| crystal | symmetry | case | experiment | method | remark | result |
|---|---|---|---|---|---|---|
| LiCd2AlSe4 | No. 82 | - | - | DFT-HSE06 | - | calculated E_g^dir 2.652 eV |
| Nb2CrCu | No. 225 | - | - | DFT-r2SCAN | - | formation energy 0.21 eV/atom |
| TaTiSi | I4/mmm | - | - | HISS | - | calculated electronic band gap 0.00 eV |
| Cs2RbInI4 | P2/m | - | - | DFT-r2SCAN | - | volume 52.5 A^3/atom |
| Mg2Cd2ZnTe5 | No. 119 | - | - | DFT-PBEsol | doubtful | mean clamped-ion dielectric constant 7.406; average κ_L at 300 K 3.900 W/m-K; κ_L perpendicular to c at 300 K 4.416 W/m-K; directionally averaged lattice thermal conductivity at 300 K without isotope scattering 3.974 W/m-K; polarization-averaged long-wavelength refractive index 2.721 |
| In4Ga2P3As3 | No. 156 | P = 4 GPa | - | DFT (LDA) | - | volume 23.2 A^3/atom |
| Cs2AgTaSe4 | No. 70 | - | - | sX-LDA | - | calculated E_g^dir 2.731 eV |
| SbAsO4 | No. 88 | - | - | DFT-r2SCAN | - | formation energy -1.26 eV/atom |
| Bi4S3O4 | No. 38 | - | - | SCAN+rVV10 | doubtful | hole effective mass m_h* harmonically averaged over directions 0.631 mₑ |
| LaYFe2Ge2Si4 | No. 38 | - | - | DFT-PBEsol | - | volume 16.5 A^3/atom |
| LiAgAl2S4 | I-4 | - | - | DFT-r2SCAN | - | static dielectric constant 7.0 |
| HgZnS2 | R3m | - | - | r2SCAN0 | - | calculated electronic band gap 2.10 eV |
| Li5PTe | No. 123 | - | - | DD-PBE0 | - | calculated electronic band gap 1.94 eV |
| beta-Si3N4 | - | -1% uniaxial deformation along [0001] | unstrained Si3N4 (P63/m): highest zone-centre phonon 1047 cm⁻¹ (Raman) | DFT-PBEsol | without LO-TO splitting | highest optical phonon frequency at Γ 1050 cm-1 |
| Cs2O8IBr | No. 119 | +1.5% biaxial strain in (001), no Poisson relaxation | - | HLE16 | - | calculated E_g^dir 3.042 eV |
| CoPt | No. 51 | - | CoPt (P4/mmm): formation enthalpy -25 kJ/mol (thermochemical compilation) | r2SCAN-L | - | formation energy -0.07 eV/atom |
| Gd3ZrO | No. 115 | -4.5% uniaxial deformation along [001] | - | DFT-PBEsol | - | a-axis lattice constant 4.875 angstrom; lattice parameter c 4.576 angstrom; density 8.839 g/cc; nearest-neighbor distance averaged over all atoms 2.558 angstrom; minimum distance from O to its nearest neighbors 2.288 angstrom; longest center-to-vertex distance in the O coordination polyhedron 2.438 angstrom |
| AgNi2Ga | No. 123 | - | - | DFT (LDA) | - | DOS within ~0.2 eV of E_F 0.311 states/eV per atom |
| delafossite CuInO2 | - | -1.5% uniaxial deformation along [11-20] | unstrained CuInO2 (3-layer polytype, R-3m): highest zone-centre phonon 678 cm⁻¹ (powder, Raman) | DFT-HSE06 | without LO-TO splitting | highest optical phonon frequency at Γ 678 cm-1 |
| ordered InP0.8Sb0.2 | No. 8 | +2% uniaxial deformation along [100] | - | PET-OMAD-S+D3(BJ) (machine-learned potential) | - | E_strain 2.759 meV per atom; tension-positive uniaxial stress 1.721 GPa |
| tetragonal TlInTe2 | I4/mcm | at 4.5 GPa | TlInTe2 (I4/mcm) at ambient pressure: a = 8.478, c = 7.186 Å (diffraction) | DFT-r2SCAN | - | a-axis lattice constant 8.203 angstrom; lattice parameter c 7.065 angstrom; density 8.025 g/cc; nearest-neighbor distance averaged over all atoms 2.967 angstrom; minimum distance from In to its nearest neighbors 2.798 angstrom; longest center-to-vertex distance in the In coordination polyhedron 2.798 angstrom |
| TaMoN2 | No. 36 | cell parameters taken from TaNbN2 | - | DFT-PBEsol | - | calculated electronic band gap 0.00 eV |
| InB4Sb5 | Imm2 | - | - | DFT-HSE06 | - | volume 20.5 A^3/atom |
| TlErTe2 | No. 166 | - | - | DFT-PBEsol | not the ground state; doubtful | DOS within ~0.2 eV of E_F 1.841 states/eV per atom |